DFT results

Calculations on NbCoGe in P4/nmm with MACE-MPA-0 (machine-learned potential) yield a volume per atom of 14.5 Å^3/atom. Calculations on WSTe in R3m (at 2 GPa) with rev-vdW-DF2 yield a frequency of the lowest Γ-point optical mode (negative values denote imaginary frequencies) of 152.8 cm⁻¹, a κl,avg (300 K) of 28.73 W/mK, a κL perpendicular to c at room temperature of 40.29 W/mK, a lattice thermal conductivity parallel to c (300 K) of 5.589 W/mK and a direction-averaged lattice contribution to the thermal conductivity at room temperature with every element isotopically pure of 30.55 W/mK. Calculations on AgAl4 in R-3m (lattice parameters set to CoAl4 values) with DFT-r2SCAN yield a ⟨dNN⟩ of 2.681 Å and a mean distance between the silver site and the 6 closest atoms of 2.692 Å. With Stillinger-Weber (force field), we obtain for CdHg2Se3 in P3m1 a volume per atom of 28.0 Å^3/atom. Calculations on CaLaPdZn in Amm2 with DFT-PBEsol yield an E_form of -0.50 eV atom⁻¹. Calculations on TiNiAs in P63/mmc with HSE12s yield a volume per atom of 13.4 Å^3/atom. With DFT-PBEsol, we obtain for Pt2P3N in P21 (-1.5% [010] uniaxial strain) (remark: without LO-TO splitting) a maximum zone-center phonon frequency (no LO-TO splitting) of 694 cm⁻¹. Calculations on BaCd3Sn2O8 in Pm with DFT-PBEsol (remark: doubtful) yield a mean high-frequency relative permittivity of 5.193 and a directionally averaged long-wavelength refractive index of 2.279. Calculations on Rb2NaScCl6 in Fm-3m (lattice parameters set to Rb2NaAlCl6 values) with TASK yield a median optical transition energy E_med of 12.91 eV. Calculations on Y2RuCo3 in R-3m (on the lattice of Sc2RuCo3) with DFT-r2SCAN yield a calculated bandgap of 0.00 eV. Calculations on Cs2CaBr2I2 in I4/mmm with DFT-PBEsol (remark: doubtful) yield an orientationally averaged effective hole mass (harmonic average) of 1.649 m0. Experiment gives Zr3N4 (I-43d) a volume of 10.94 Å³/atom (diffraction). With DFT-r2SCAN, we obtain for zirconium(IV) nitride in R-3m a volume per atom of 12.3 Å^3/atom. Calculations on RuNiCu in P4mm with DFT-r2SCAN yield a theoretical density of 10.27 g/cm^3, a ⟨dNN⟩ of 2.511 Å, a cell length a of 2.562 Å, a c-axis length of 11.00 Å and a mean distance between the ruthenium site and the 12 closest atoms of 2.608 Å. With PET-OMat-S (machine-learned potential), we obtain for AgAuSn8 in C222 (+1% biaxial strain in the (100) plane) (remark: without LO-TO splitting) a maximum zone-center phonon frequency (no LO-TO splitting) of 129 cm⁻¹. Calculations on HfNbC2 in P-6m2 with DFT-PBEsol yield a calculated bandgap of 0.00 eV. With DFT-HSE06, we obtain for ordered In0.6Al0.4As in I-4m2 a calculated bandgap of 1.17 eV.